DFT results

Within OFR2, Co2 Ni1 Si2 (P3m1) (remark: doubtful: it includes the strain energy of another functional's geometry) is found to have a formation energy of -0.09 eV/atom. C₁₀H₁₀Br₂N₂Pd (C2/m) (-3% equibiaxial strain in (100), other strain components zero) was studied in hybrid DFT (HSE06), where its theoretical band gap equals 3.38 eV. PbCd3SSe3 (P3m1) was studied in PET-OMAD-S (machine-learned potential), where its formation energy equals -0.49 eV/atom. Within hybrid DFT (HSE06), La2YIn3S6 (C2/m) (+2.25% biaxial strain in the (010) plane, other dimensions held) is found to have a mean distance to the nearest neighbour of 2.921 Å, a shortest distance from S to its first shell of neighbours of 2.772 Å and a longest distance from S to its first shell of neighbours of 3.427 Å. AuCu7 (Fm-3m) was studied in EAM (force field), where its longitudinal speed of sound in a polycrystal equals 3.695 km/s, its transverse speed of sound in a polycrystal equals 1.582 km/s and its elastic Debye temperature equals 229.3 K. Br2 Cr1 F1 (Immm) (in the unit cell of CrFCl₂) was studied in DFT-LDA, where its net magnetic moment equals 0.75 μB/atom. As measured, V2O5 (Pmmn) has a volume of 12.65 Å³/atom (diffraction). α-V₂O₅ was studied in CHGNet 0.3.0+D3(BJ) (machine-learned potential), where its volume equals 12.7 Å³/atom. Hg3Bi2S2Cl8 (C2/m) (-0.8% biaxial strain in the (100) plane) was studied in r2SCAN+D3(BJ), where its longest distance from Hg to its first shell of neighbours equals 2.412 Å and its strain normal to the (100) plane equals 0.692 %. Al3 Ni1 S6 (R3̄) (in the unit cell of V₃NiS₆) was studied in hybrid DFT (HSE06), where its largest spin moment on one atom equals 1.281 μB. Within DFT (PBEsol), Zr2CoPd3Ge3 (Amm2) is found to have a volume of 15.7 Å³/atom. Within TASK, Si2HCl5 (P21/c) (remark: doubtful) is found to have a mean electron effective mass of 3.20 m_e. Within DFT-LDA, TaW3Te8 (P-6m2) (remark: doubtful) is found to have a density of states within about 0.4 eV of the Fermi level of 0.272 states/eV per atom. Ag1 Co2 Si4 (R3̄m) was studied in DFT (r2SCAN), where its bulk modulus equals 129 GPa. C20 Cl14 N4 (P1̄) (pressurized to 3 GPa) was studied in PET-OMat-S+D3(BJ) (machine-learned potential), where its volume equals 14.5 Å³/atom. Within r2SCAN+D3(BJ), As10 Te3 (R3̄m) is found to have a density of states within about 0.4 eV of the Fermi level of 0.166 states/eV per atom. Ag1 Fe1 Pt6 (P4/mmm) was studied in rMS-RPBEl (remark: doubtful: it includes the strain energy of another functional's geometry), where its formation energy equals -0.13 eV/atom. Within r2SCAN+SOC, Sb1 Sc4 Te4 (C2/m) (uniaxial strain ε = -1% along [001]) is found to have a theoretical band gap of 0.00 eV. Within PET-OMAD-S+D3(BJ) (machine-learned potential), Al4 As3 Ga2 Sb3 (P3m1) is found to have a shear modulus (Hill average) of 29.74 GPa, a Young's modulus (Hill average) of 76.63 GPa, an elastic constant C11 of 102.9 GPa, an elastic constant C12 of 39.49 GPa, an elastic constant C13 of 35.11 GPa and an elastic constant C33 of 117.7 GPa. Be1 Mg3 S2 Te2 (R3m) was studied in DFT (PBEsol), where its volume equals 24.9 Å³/atom. Measurements on Mo1 O3 (α) find a band gap of 3.0 eV (approximate, reported values vary from 2.7 to 3.2 eV). Mo1 O3 (Cmcm) was studied in hybrid DFT (HSE06), where its theoretical band gap equals 1.10 eV. Within hybrid DFT (HSE06), Cd2Zn3Se3Te2 (R3m) (at 0.5 GPa) is found to have a volume of 27.5 Å³/atom. Mo1 N4 Na2 Si1 (I4̄) (biaxial ε_∥ = +3%, (001) plane) was studied in PET-OMAD-S+D3(BJ) (machine-learned potential), where its energy relative to the unstrained cell equals 8.736 meV/atom and its mean in-plane stress, positive in tension equals 3.406 GPa. Within DFT (PBEsol), Ag1 Cl1 Ra1 S1 (P4/nmm) is found to have a mean electron effective mass of 0.23 m_e. LaPt2Al2 (P4/nmm) was studied in rev-vdW-DF2, where its density of states within about 0.2 eV of the Fermi level equals 0.789 states/eV per atom.